Experimentally, unstrained NpNi2Si2 (ThCr2Si2 type, I4/mmm) has a = 3.935, c = 9.466 Å. PBEsol gives NpNi2Si2 (I4/mmm) (+1.5% biaxial strain in the (110) plane) a cell parameter a of 3.869 Å, a mean nearest-neighbor separation of 2.427 Å, a d_max from Si to its first coordination shell of 2.410 Å and a strain perpendicular to the (110) plane of -1.450 %. r2SCAN predicts that In3PSb2 (P4/mmm) has a cell parameter a of 3.500 Å, a cell length c of 12.14 Å, a density of 6.911 g cm⁻³ and a mean nearest-neighbor separation of 3.113 Å. PBEsol gives LaAlO (P4/nmm) a cell parameter a of 3.953 Å, a cell length c of 8.391 Å, a density of 4.606 g cm⁻³ and a mean nearest-neighbor separation of 2.536 Å. Measurements on C10H6N4O4 (Fmmm) find a = 6.117, b = 8.97, c = 17.25 Å (293 K, diffraction, on the paper's own axes). r²SCAN+D3(BJ) gives orthorhombic C10H6N4O4 (#69) (remark: doubtful) a cell parameter a of 5.904 Å. HSE06+D3 predicts that triclinic C3H5N9 (#2) (under 1.5 GPa) has a cell parameter a of 4.825 Å, a b lattice parameter of 5.784 Å, a cell length c of 11.60 Å, a density of 1.809 g cm⁻³, a mean nearest-neighbor separation of 1.186 Å and a shortest H nearest-neighbour distance of 1.016 Å. r²SCAN+D3(BJ) predicts that triclinic C10H24Cu2N4O8 (#2) (under 4 GPa) (remark: not the ground state) has a cell parameter a of 5.805 Å, a density of 2.181 g cm⁻³, a mean nearest-neighbor separation of 1.177 Å, a shortest O nearest-neighbour distance of 1.225 Å, a d_max from O to its first coordination shell of 1.415 Å and a volumetric strain of -12.96 %. r2SCAN gives orthorhombic palladium platinum silver oxide PdPt2AgO6 (#65) ((001) plane strained biaxially by +1.6%) a cell parameter a of 7.345 Å, a b lattice parameter of 10.51 Å, a cell length c of 3.088 Å, a density of 9.762 g cm⁻³, a mean nearest-neighbor separation of 2.052 Å and a shortest Ag nearest-neighbour distance of 2.334 Å. PBEsol predicts that monoclinic W-Ir-Co compound WIr3Co2 (#12) has a cell parameter a of 8.706 Å, a b lattice parameter of 2.678 Å, a cell length c of 7.474 Å, a density of 18.41 g cm⁻³, a mean nearest-neighbor separation of 2.612 Å and a lattice parameter β (conventional cell) of 114.6 °. PBEsol predicts that tetragonal Ag-In-Sn compound Ag3In2Sn2 (#107) ((001) plane strained biaxially by +2%) has a cell parameter a of 3.429 Å, a cell length c of 25.71 Å, a density of 8.687 g cm⁻³, a mean nearest-neighbor separation of 2.972 Å, a shortest Ag nearest-neighbour distance of 2.822 Å and a d_max from Ag to its first coordination shell of 3.511 Å. Measurements on C6H8N2O2S (P21/c) find a = 7.95, b = 12.95, c = 7.79 Å (298 K, XRD, on the paper's own axes). rVV10 gives C6H8N2O2S (P21/c) a cell parameter a of 7.720 Å, a b lattice parameter of 12.82 Å, a cell length c of 7.541 Å, a density of 1.581 g cm⁻³, a mean nearest-neighbor separation of 1.160 Å and a lattice parameter β (conventional cell) of 104.2 °. PBEsol gives trigonal Fe-Co-Pt compound FeCo9Pt2 (#156) ((11-20) plane strained biaxially by +3%) a cell parameter a of 2.609 Å, a cell length c of 25.04 Å, a density of 11.27 g cm⁻³, a mean nearest-neighbor separation of 2.470 Å, a shortest Fe nearest-neighbour distance of 2.514 Å and a d_max from Fe to its first coordination shell of 2.721 Å. r2SCAN predicts that trigonal LaYSn2Sb2O12 (#157) ((0001) plane strained biaxially by +1.5%) has a cell parameter a of 5.402 Å, a cell length c of 10.00 Å, a density of 5.919 g cm⁻³, a mean nearest-neighbor separation of 2.067 Å, a shortest La nearest-neighbour distance of 2.327 Å and a d_max from La to its first coordination shell of 2.327 Å. PBEsol predicts that orthorhombic cobalt nickel boride CoNiB2 (#26) has a cell parameter a of 2.970 Å, a b lattice parameter of 3.876 Å, a cell length c of 5.351 Å, a density of 7.507 g cm⁻³ and a mean nearest-neighbor separation of 1.940 Å. r2SCAN predicts that rhombohedral Au-Ag compound AuAg6 (#166) (under 2.5 GPa) has a cell parameter a of 4.593 Å, a cell length c of 19.66 Å, a density of 11.71 g cm⁻³, a mean nearest-neighbor separation of 2.801 Å, a shortest Ag nearest-neighbour distance of 2.796 Å and a d_max from Ag to its first coordination shell of 2.822 Å. r2SCAN predicts that orthorhombic Mg-La-Pt-In compound MgLaPtIn3 (#51) ((001) plane strained biaxially by -3%) has a cell parameter a of 8.111 Å, a b lattice parameter of 4.268 Å, a cell length c of 7.753 Å, a density of 8.697 g cm⁻³, a mean nearest-neighbor separation of 2.789 Å and a shortest Mg nearest-neighbour distance of 2.580 Å. HSE06 gives SrTlO6I (P312) a cell parameter a of 5.507 Å, a cell length c of 5.238 Å and a density of 6.216 g cm⁻³. r2SCAN predicts that Ge3Si (P21/m) (+1% biaxial strain in the (001) plane) has a cell parameter a of 6.590 Å, a b lattice parameter of 3.992 Å, a cell length c of 6.809 Å, a density of 4.560 g cm⁻³, a mean nearest-neighbor separation of 2.423 Å and a shortest Si nearest-neighbour distance of 2.398 Å. r2SCAN predicts that rhombohedral Pt-Au-Ag-In compound PtAu2AgIn2 (#160) (under 1.5 GPa) has a cell parameter a of 4.141 Å, a cell length c of 25.37 Å, a density of 12.25 g cm⁻³, a mean nearest-neighbor separation of 2.738 Å, a shortest Au nearest-neighbour distance of 2.715 Å and a d_max from Au to its first coordination shell of 2.918 Å. When C5H5N3O (P-1) is measured, a = 5.216, b = 5.723, c = 9.926 Å (295 K, high-resolution powder X-ray diffraction, on the paper's own axes). r²SCAN+D3(BJ) predicts that C5H5N3O (P-1) has a cell parameter a of 5.052 Å, a b lattice parameter of 5.665 Å, a cell length c of 9.760 Å, a density of 1.574 g cm⁻³, a mean nearest-neighbor separation of 1.145 Å and a shortest N nearest-neighbour distance of 1.010 Å. Measurements on MnO3Cl (Cmc21) find a = 7.154, b = 10.083, c = 5.009 Å (single crystal, single-crystal X-ray diffraction, on the paper's own axes). HSE06+D3 predicts that orthorhombic MnO3Cl (#36) (under 4 GPa) has a cell parameter a of 6.615 Å, a b lattice parameter of 9.655 Å, a cell length c of 4.689 Å, a density of 3.070 g cm⁻³, a mean nearest-neighbor separation of 1.652 Å and a shortest Cl nearest-neighbour distance of 2.058 Å. r2SCAN gives monoclinic Ti-Nb compound TiNb4 (#12) (-1.6% uniaxial deformation along [100]) a cell parameter a of 13.62 Å, a b lattice parameter of 4.649 Å, a cell length c of 2.832 Å, a density of 7.854 g cm⁻³, a mean nearest-neighbor separation of 2.803 Å and a shortest Ti nearest-neighbour distance of 2.832 Å. PBEsol predicts that cubic Hf-Zr-Mn compound HfZrMn4 (#216) (↑↑ spin arrangement) has a cell parameter a of 6.902 Å, a density of 9.888 g cm⁻³ and a mean nearest-neighbor separation of 2.579 Å. r2SCAN gives Ca3TaO6 (C2/m) a cell parameter a of 9.914 Å, a b lattice parameter of 5.824 Å, a cell length c of 5.709 Å, a density of 4.814 g cm⁻³, a mean nearest-neighbor separation of 2.083 Å and a lattice parameter β (conventional cell) of 123.8 °. In experiments on Pb (Fm-3m), the density is 11.34 g/cm³ (cast). r2SCAN predicts that bcc Pb has a cell parameter a of 3.958 Å, a density of 11.10 g cm⁻³, a mean nearest-neighbor separation of 3.428 Å, a shortest Pb nearest-neighbour distance of 3.428 Å and a d_max from Pb to its first coordination shell of 3.428 Å. r2SCAN gives monoclinic Cr-Fe-Pd compound Cr2Fe5Pd3 (#10) (remark: doubtful) a cell parameter a of 4.598 Å, a b lattice parameter of 2.695 Å, a cell length c of 10.92 Å, a density of 8.706 g cm⁻³, a mean nearest-neighbor separation of 2.595 Å and a lattice parameter β (conventional cell) of 98.06 °. r2SCAN predicts that Al2NP (R3m) (at 8 GPa) has a cell parameter a of 3.382 Å, a cell length c of 17.11 Å, a density of 2.908 g cm⁻³ and a mean nearest-neighbor separation of 1.992 Å. As measured, Zn2V2O7 (C2/c) has a = 7.434, b = 8.325, c = 10.095 Å (powder X-ray diffraction, on the paper's own axes). r2SCAN predicts that alpha-Zn2V2O7 has a cell parameter a of 7.469 Å, a b lattice parameter of 8.263 Å, a cell length c of 10.10 Å, a density of 3.950 g cm⁻³, a mean nearest-neighbor separation of 1.741 Å and a lattice parameter β (conventional cell) of 111.6 °. PBEsol predicts that monoclinic Ag2HgSnSSe3 (#8) has a cell parameter a of 8.341 Å, a b lattice parameter of 8.456 Å, a cell length c of 7.293 Å, a density of 6.307 g cm⁻³, a mean nearest-neighbor separation of 2.518 Å and a lattice parameter β (conventional cell) of 124.6 °. r2SCAN gives orthorhombic Pd-Sn compound PdSn3 (#59) ((001) plane strained biaxially by -1%) a cell parameter a of 3.489 Å, a b lattice parameter of 5.952 Å, a cell length c of 8.931 Å, a density of 8.282 g cm⁻³, a mean nearest-neighbor separation of 2.781 Å and a shortest Pd nearest-neighbour distance of 2.763 Å. PBEsol predicts that cubic Cr-Ga compound CrGa (#221) (-1.6% uniaxial deformation along [111]) has a cell parameter a of 3.008 Å, a density of 7.432 g cm⁻³, a mean nearest-neighbor separation of 2.571 Å, a shortest Cr nearest-neighbour distance of 2.571 Å, a d_max from Cr to its first coordination shell of 2.616 Å and an average transverse strain of 0.346 %. PBEsol gives tetragonal chromium platinum nitride Cr3PtN (#115) a cell parameter a of 3.796 Å, a cell length c of 3.839 Å, a density of 10.96 g cm⁻³ and a mean nearest-neighbor separation of 2.049 Å. r2SCAN predicts that tetragonal Ca-Pd-Ag-Ga compound Ca2Pd3AgGa4 (#115) ((001) plane strained biaxially by +0.5%) has a cell parameter a of 4.212 Å, a cell length c of 10.83 Å, a density of 6.795 g cm⁻³, a mean nearest-neighbor separation of 2.665 Å, a shortest Ga nearest-neighbour distance of 2.492 Å and a d_max from Ga to its first coordination shell of 2.574 Å.